DFT results

compound, symmetry, system, method, remark, result, observed
Ag₄TeSe₃S₂, "Cm, monoclinic", -, BEEF-vdW, -, density of states within about 0.4 eV of the Fermi level 0.484 states/eV per atom, -
CrTiHf₂N₄, "I4̄m2, tetragonal", "neutral antisite Cr on the Ti sublattice, 32-atom cell, from the pure elements", N12, doubtful: it includes the strain energy of another functional's geometry, formation energy 2.67 eV, -
kagome-staircase V₂Ni₃O₈, -, "Ni-site Pt (site 2 of 2), 1 in 6", DFT (PBEsol), doubtful: the cell isn't fully relaxed, net spin moment of the cell 9.631 μB; largest spin moment on one atom 1.467 μB, -
VK₃O₈, "I4̄2m, tetragonal", "vanadium-site W, 1 in 4", DD-PBE0, -, calculated gap between filled and empty levels 3.335 eV; net spin moment of the cell 1 μB; largest spin moment on one atom 0.930 μB, -
GaInP₂, "Pmc2₁, orthorhombic", -, PET-MAD-S 1.6 (machine-learned potential), -, volume 22.9 Å³/atom, -
YFBr₂, "P6₃/mmc, hexagonal", "ultrathin sheet, 2 layers", HSE12s, -, ionization potential 8.50 eV, -
AlN, F-43m, "Mo substituting for Al, 1 in 16", r2SCAN meta-GGA, -, substitution energy 5.70 eV, -
In3AlP2Sb2, P1, "Ga substituting for Al (next to 3 P and 1 Sb), 1 in 4", MACE-MPA-0 (machine-learned potential), -, substitution energy 0.30 eV, -
HfTaNb, I4mm, -, DFT (PBEsol), -, elastic Debye temperature 240.6 K, "HfTaNb (alloy, Im-3m): Debye temperature = 189 K (calorimetric, relaxation calorimetry)"
VLaO₃(100) slab, "Pnma, orthorhombic", 8.2 Å film, r2SCAN meta-GGA, not the ground state, electron affinity 3.10 eV, -
SrPO₃F, "P2₁/c, monoclinic", "F-site S, 1 in 4", r2SCAN meta-GGA, -, substitution energy 5.55 eV, -
Ga₂CuBa(001) slab, "Cmcm, orthorhombic", 3.5 Å film, DFT (PBEsol), -, work function 3.70 eV, -